ErMn2Si2 (I4/mmm): theory against experiment

Lattice constant a: lab: 3.896 Å; 3.905 Å (293 K, powder diffraction) | calculated: DFT (PBEsol) 3.833 Å
Lattice constant c: lab: 10.415 Å; 10.42 Å (293 K, powder diffraction) | calculated: DFT (PBEsol) 10.2 Å